Calculated properties

Formula, Space group, Case, experimental value, Theory, Result
molybdenum, -, "thin film exposing the (110) face, about 9 Å thick", -, LDA, lattice parameter a 3.115 Å; b lattice parameter 4.406 Å; average nearest-neighbour interatomic distance 2.613 Å; thickness t measured between outermost atomic centres 6.404 Å
TiSi2O6, "C222, #21", "In_Ti, 1 in 4", -, PBE, lattice parameter a 5.177 Å; b lattice parameter 9.653 Å; lattice parameter c 5.883 Å; avg. dopant–NN distance (4 neighbors) 2.030 Å; atomic volume change ΔΩ/Ω_0 2.143 %
GaAlNP, "P3m1, #156", under +2% of biaxial strain in the (0001) plane (on the ordered crystal's own axes), -, PBEsol, lattice parameter a 3.526 Å; lattice parameter c 5.745 Å
CdI2-type iron(II) bromide, -, "Sb_Fe, 25% Sb", -, rev-vdW-DF2, lattice parameter a 3.824 Å; lattice parameter c 6.225 Å; avg. dopant–NN distance (6 neighbors) 2.800 Å; atomic volume change ΔΩ/Ω_0 8.482 %
HfMoN2, "P-6m2, #187", -, -, PBE, lattice parameter a 2.959 Å; lattice parameter c 5.821 Å
B2 ScRu, "Pm-3m, #221", -, "a = 3.203 Å (experimental lattice constant quoted from earlier work), density 7.4 g/cm³ (B2)", PBEsol, lattice parameter a 3.167 Å; D_calc 7.633 g/cm^3; average nearest-neighbour interatomic distance 2.743 Å; smallest interatomic separation 2.743 Å
δ′-dititanium nitride, "I41/amd, #141", "P_N, 1 in 10", -, PBEsol, lattice parameter a 4.171 Å; lattice parameter c 8.846 Å; avg. dopant–NN distance (6 neighbors) 2.251 Å; atomic volume change ΔΩ/Ω_0 3.960 %
In4SbAs3, P-43m, "Te substituting for Sb, 1 in 4", -, PBE, lattice parameter a 6.323 Å; avg. dopant–NN distance (4 neighbors) 2.927 Å; atomic volume change ΔΩ/Ω_0 0.815 %
InAlSeTe, -, isolated sheet, -, PBE, lattice parameter a 4.059 Å; average nearest-neighbour interatomic distance 2.651 Å; thickness t measured between outermost atomic centres 5.255 Å; average bond length from Al to its 4 closest atoms 2.590 Å
WZ aluminum arsenide, -, -, -, r2SCAN, lattice parameter a 4.005 Å; lattice parameter c 6.588 Å
Ga2Al2As3P, "Pm, #6", "Si_As (site 3 of 3), 16.7% Si", -, PBEsol, lattice parameter a 6.590 Å; b lattice parameter 3.935 Å; lattice parameter c 6.813 Å; avg. dopant–NN distance (4 neighbors) 2.414 Å; atomic volume change ΔΩ/Ω_0 -0.262 %
tantalum digermanide, -, "thin film exposing the (0001) face, about 9 Å thick", -, PBEsol, lattice parameter a 4.944 Å; b lattice parameter 8.563 Å; average nearest-neighbour interatomic distance 2.607 Å; thickness t measured between outermost atomic centres 7.102 Å
Ga5P2As3, "Cm, #8", "Cd_Ga (site 1 of 5), 1 in 15", -, PBEsol, lattice parameter a 6.854 Å; b lattice parameter 3.958 Å; lattice parameter c 16.28 Å; avg. dopant–NN distance (4 neighbors) 2.531 Å; atomic volume change ΔΩ/Ω_0 1.146 %
iron, -, "thin film exposing the (111) face, about 8 Å thick", -, PBE, lattice parameter a 4.017 Å; average nearest-neighbour interatomic distance 2.381 Å; thickness t measured between outermost atomic centres 7.138 Å
copper, "Fm-3m, #225", -, "a = 3.615 Å (fcc), density 8.96 g/cm³ (at STP)", PBEsol, lattice parameter a 3.559 Å; D_calc 9.363 g/cm^3; average nearest-neighbour interatomic distance 2.517 Å; smallest interatomic separation 2.517 Å
InYAl2N4, "P3m1, #156", -, -, PBE, lattice parameter a 3.396 Å; lattice parameter c 11.08 Å; D_calc 4.709 g/cm^3; average nearest-neighbour interatomic distance 1.982 Å; smallest interatomic separation 1.875 Å
TaTiC2, "P4/mmm, #123", -, -, PBE, lattice parameter a 3.123 Å; lattice parameter c 4.409 Å
PbSi2Ge3, "Imm2, #44", -, -, PBEsol, lattice parameter a 4.059 Å; b lattice parameter 12.23 Å; lattice parameter c 5.824 Å; D_calc 5.527 g/cm^3; average nearest-neighbour interatomic distance 2.443 Å; smallest interatomic separation 2.394 Å
Mg3Pt2Al, "Fd-3m, #227", "Au_Pt, 1 in 8", -, PBEsol, lattice parameter a 11.82 Å; avg. dopant–NN distance (12 neighbors) 2.844 Å; atomic volume change ΔΩ/Ω_0 0.883 %
LiC, Immm, "Na substituting for Li, 1 in 16", -, PBEsol, lattice parameter a 3.644 Å; b lattice parameter 4.858 Å; lattice parameter c 5.441 Å; avg. dopant–NN distance (7 neighbors) 2.502 Å; atomic volume change ΔΩ/Ω_0 3.383 %
sodium nitrite, "Imm2, #44", "C_O, 1 in 16", -, r2SCAN, lattice parameter a 3.487 Å; b lattice parameter 5.419 Å; lattice parameter c 5.521 Å; average nearest-neighbor distance at the doped site 1.179 Å; atomic volume change ΔΩ/Ω_0 1.812 %
Hf2SiAs3, "P-4m2, #115", -, -, r2SCAN, lattice parameter a 3.643 Å; lattice parameter c 8.165 Å
MgCo3O4, "P2/m, #10", "Fe_Co (site 1 of 2), 1 in 12", -, PBEsol, lattice parameter a 3.033 Å; b lattice parameter 2.863 Å; lattice parameter c 8.307 Å; avg. dopant–NN distance (6 neighbors) 2.087 Å; atomic volume change ΔΩ/Ω_0 0.467 %
Ti3Rh5, Pbam, -, "a = 5.36, b = 10.42, c = 4.08 Å (diffraction, on the paper's own axes)", PBE, lattice parameter a 5.408 Å; b lattice parameter 10.50 Å; lattice parameter c 4.121 Å
NbSe2, -, "sheet, under -0.75% of biaxial strain in its plane", -, LDA, lattice parameter a 3.374 Å; thickness t measured between outermost atomic centres 3.343 Å
TiSnSi2O8, "Immm, #71", "Sb_Si, 1 in 6", -, PBE, lattice parameter a 5.892 Å; b lattice parameter 6.396 Å; lattice parameter c 6.496 Å; avg. dopant–NN distance (6 neighbors) 2.028 Å; atomic volume change ΔΩ/Ω_0 3.880 %
Sr2Pd4As2BiP, P4mm, -, -, r2SCAN, lattice parameter a 4.406 Å; lattice parameter c 10.76 Å; D_calc 7.875 g/cm^3; average nearest-neighbour interatomic distance 2.687 Å; average bond length from Bi to its 5 closest atoms 2.798 Å
HfZrN2, "P4/mmm, #123", "Ta_Hf, 1 in 8", -, PBE, lattice parameter a 3.223 Å; lattice parameter c 4.557 Å; avg. dopant–NN distance (6 neighbors) 2.294 Å; atomic volume change ΔΩ/Ω_0 -0.523 %
ScAl2Ga3As6, "P31m, #157", "Mg_Al, 1 in 6", -, PBEsol, lattice parameter a 7.041 Å; lattice parameter c 6.720 Å; avg. dopant–NN distance (4 neighbors) 2.575 Å; atomic volume change ΔΩ/Ω_0 0.757 %
Zn2CdSb2P4, "P-42m, #111", "Cu_Cd, 1 in 4", -, PBE, lattice parameter a 6.023 Å; lattice parameter c 6.090 Å; avg. dopant–NN distance (4 neighbors) 2.552 Å; atomic volume change ΔΩ/Ω_0 -1.839 %
γ′-NbCo3, -, "Ta_Nb, 1 in 8", -, PBEsol, lattice parameter a 3.584 Å; avg. dopant–NN distance (12 neighbors) 2.536 Å; atomic volume change ΔΩ/Ω_0 0.065 %
Cs2TaCl6, Fm-3m, -, a = 10.32 Å (K2PtCl6 type), r2SCAN, lattice parameter a 10.36 Å